At the DFT (PBE) level, a neutral N vacancy (site 5 of 6) in GaAl7N6P2 [P1] (32-atom cell, from the pure elements) shows a formation enthalpy of 3.60 eV.
At the DFT-LDA level, ordered Sn0.125Si0.375Ge0.5 [R3m, No. 160] shows a near-Fermi-level density of states (DOS, window half-width ≈ 0.4 eV) of 0.084 states/eV per atom.
According to HSE06 hybrid DFT, ScZnInO4 [R3m, No. 160] has a computed width of the largest electronic gap close to EF of 3.282 eV and a computed highest occupied to lowest unoccupied eigenvalue gap of 3.282 eV.
At the PET-OMat-S (machine-learned potential) level, Sr substituting for Sc in ScCu2N2Cl [P-6m2] (1 in 4) shows a substitution energy E_sub of 3.34 eV.
At the DFT (PBE) level, ordered NaTa0.75Nb0.25O3 [Im-3m, No. 229] (remark: doubtful: it includes the strain energy of another functional's geometry) shows a formation energy referenced to the Pm-3m phases of NaTaO3 and NaNbO3 of 0.365 meV per atom.
According to LAK, a V_O⁰ center (next to 3 Al) in sillimanite (Al2SiO5) (simulation box of 32 atoms) has a computed width of the largest electronic gap close to EF of 4.068 eV and a computed highest occupied to lowest unoccupied eigenvalue gap of 4.068 eV. When undoped Al2SiO5 (Pnma) is measured, the band gap is 9.1 eV (single crystal, XPS valence edge plus core-level electron energy loss onset).
At the SevenNet-0 (machine-learned potential) level, the (001) surface of Ta2NbGe6 [C222] (13.6 Å film) shows a specific surface energy of 1.11 J m⁻².
At the DFT (PBEsol) level, an Au_Ni center in CoNi3Si8 [Pm-3m, No. 221] (1 out of 6) shows a substitution energy E_sub of 2.59 eV.
At the r2SCAN meta-GGA level, the (10-10) surface plane of Ga6AsP2Sb3 [P31m, No. 157] (film 12.5 angstroms in thickness) shows an electron affinity of 3.99 eV.
At the PBE+D3(BJ) level, InS [R3m] shows a formation enthalpy of -0.59 eV atom⁻¹. Experiment gives InS (Pnnm) a formation enthalpy of -138.1 kJ/mol (298.15 K).
According to WC, a 2D sheet of BiSbS2Te has an electron affinity of 4.93 eV.
At the r2SCAN meta-GGA level, a F_O center (site 4 of 5) in AlPb2TaO6 [Pmm2, No. 25] (with 8.33% fluorine) (remark: doubtful) shows a net spin magnetic moment per cell of 0.117 μB and a maximum local spin moment of 0.024 μB.
According to DFT (PBEsol), ordered Ga0.5Al0.5P0.5Sb0.5 [R3m, No. 160] has an a of 4.089 angstrom, a lattice parameter c of 20.14 angstrom, a theoretical density of 4.261 g/cm3, a mean nearest-neighbour (NN) spacing of 2.437 angstrom and a shortest interatomic distance d_min of 2.362 angstrom.
According to DFT (PBE), the (11-20) surface of Sn2GeSeTe2 [P3m1] (4.3 Å film) has a mean nearest-neighbour (NN) spacing of 2.787 angstrom, a z_max − z_min of the slab's atomic positions of 2.092 angstrom and a shortest interatomic distance d_min of 2.581 angstrom.
According to DFT (PBEsol), the (001) surface plane of ordered ScTa0.5Nb0.5O4 [Immm, No. 71] (film 6.8 angstroms in thickness) has an electron affinity of 4.02 eV.
At the r2SCAN meta-GGA level, the (100) surface of BaCdSbF [P4/nmm] (6.8 Å film) shows a mean nearest-neighbour (NN) spacing of 2.696 angstrom, a z_max − z_min of the slab's atomic positions of 5.163 angstrom and a shortest interatomic distance d_min of 2.530 angstrom.
According to WC, orthorhombic NiGe [Pnma] (remark: doubtful: it includes the strain energy of another functional's geometry) has a formation enthalpy of -0.30 eV atom⁻¹.
According to DFT-LDA, the (110) surface of HfNbC2 [P4/mmm] (6.8 Å film) has an E_vac − EF of 3.69 eV.
At the PW91 level, the (001) surface of FeSi-type RuSi [P213] (21.3 Å film) (remark: doubtful: it includes the strain energy of another functional's geometry) shows a specific surface energy of 2.03 J m⁻².
At the r2SCAN meta-GGA level, a Bi_Si center in Y5Si3 [P63/mcm, No. 193] (with 8.33% bismuth) shows a near-Fermi-level density of states (DOS, window half-width ≈ 0.4 eV) of 0.566 states/eV per atom.
According to DFT (PBE), zinc-blende InSb [F-43m] (remark: doubtful) has an isotropic aggregate VP of 3.213 km/s, a shear sound speed (polycrystalline) of 1.601 km/s and a Debye temperature from elastic constants of 161.1 K. When it is measured, the longitudinal speed of sound is 3.8 km/s, the transverse speed of sound is 1.91 km/s (293 K) and the Debye temperature is 208 K (zincblende, from elastic constants, referred to 0 K).
At the DFT (PBEsol) level, ordered BeAl0.5Ga1.5O4 [Pm, No. 6] shows an electron effective mass of 0.37 m₀.
At the PET-MAD-S 1.6 (machine-learned potential) level, ordered W0.5Mo0.5Ge0.5Si1.5 [Amm2, No. 38] shows a frequency of the lowest Γ-point optical mode (negative values denote imaginary frequencies) of 164.8 cm^-1.
At the DFT (PBE) level, the (110) surface plane of fcc Fe [Fm-3m, No. 225] (film 4.9 angstroms in thickness) shows a net magnetization of 2.74 μ_B/atom.
At the r2SCAN meta-GGA level, an Y_Au⁰ center in YAuSn [P63mc, No. 186] (36 atoms per supercell, pure elements as reference) shows a formation enthalpy of 2.56 eV.
At the PET-OMat-S (machine-learned potential) level, the (001) surface plane of RbFeS2 [C2/c, No. 15] (film 7.2 angstroms in thickness) shows a specific surface energy of 0.38 J m⁻².
According to DFT (PBEsol), a V_Se⁰ center in ordered GeS0.5Se0.25Te0.25 [Pm, No. 6] (32 atoms per supercell, pure elements as reference) (remark: doubtful: it includes the strain energy of another functional's geometry) has a formation enthalpy of 2.20 eV.
At the DFT (PBE) level, ordered Mg0.5Cd0.25Zn0.25Te [Cm, No. 8] shows an a of 16.90 angstrom, a b lattice parameter of 4.555 angstrom and a lattice parameter c of 7.903 angstrom.
According to r2SCAN meta-GGA, ordered Cd0.625Hg0.25Zn0.125Se [P1, No. 1] has an a of 4.297 angstrom, a b lattice parameter of 8.252 angstrom and a lattice parameter c of 13.39 angstrom.
According to HSE06@PBE, the (11-20) surface plane of YAgSe2 [P3m1, No. 156] (film 6.2 angstroms in thickness) has a computed VBM–CBM gap of 2.20 eV.
According to DFT (PBE), an Al_Zn center in Y2PtZn [P4/mmm, No. 123] (1 out of 8) has an a of 3.558 angstrom, a lattice parameter c of 7.012 angstrom, a mean distance between the dopant and its 14 nearest neighbours of 3.290 angstrom and a change in average atomic volume of 0.245 %.
According to r2SCAN meta-GGA, the (11-20) surface of SnGe2 [P3m1] (8.5 Å film, hydrogen-capped) has an ionization potential (IP) of 4.61 eV.